1. Ba2Sr2P2O [I4/mmm], +2% biaxial strain in the (001) plane: SevenNet-0+D3(BJ) (machine-learned potential) volume 28.6 A^3/atom
2. NiSn4 [I4/mmm], biaxially strained by +2.4% in the (001) plane: r²SCAN volume 24.6 A^3/atom
3. VCr2 [C2/m]: SevenNet-0 (machine-learned potential) (remark: doubtful: it relaxed to a cell whose proportions differ from the given one's by over 8%) volume 12.2 A^3/atom
4. MgHg4S3Te2 [R3m]: MACE-MPA-0 (machine-learned potential) volume 30.6 A^3/atom
5. HfTi2CuAu2Al3 [Amm2]: optB88-vdW volume 16.8 A^3/atom
6. In3GaSbAs3 [P3m1]: PET-OMat-S (machine-learned potential) volume 29.9 A^3/atom
7. η-AuSn4 [Ccce]: PET-OMat-S (machine-learned potential) volume 26.4 A^3/atom; vs observed: AuSn4 (Aea2): volume = 24.84 Å³/atom (diffraction)
8. Cs2KMoCl6 [Fm-3m]: OFR2 volume 30.3 A^3/atom
9. SnS2 [P42/nmc]: PET-OMat-S+D3(BJ) (machine-learned potential) volume 25.2 A^3/atom
10. B20 RhSn: GGA-PBEsol volume 16.9 A^3/atom; vs observed: volume = 16.92 Å³/atom (diffraction)
11. wurtzite GaAs, biaxially strained by -3% in the (11-20) plane: TPSSh volume 22.0 A^3/atom; vs observed: unstrained GaAs (F-43m): volume = 22.59 Å³/atom (diffraction)
12. Ti3C2V [P63/mmc]: HISS volume 12.1 A^3/atom
13. MgGa2SnO6 [P-3m1]: r2SCAN+D3(BJ) volume 11.5 A^3/atom
14. AlVO4 [F-43m]: r2SCAN-L volume 21.0 A^3/atom
15. Mo3B4 [Immm]: WC volume 9.5 A^3/atom
16. Ti2PtS3Se3 [P3m1]: optB88-vdW volume 21.5 A^3/atom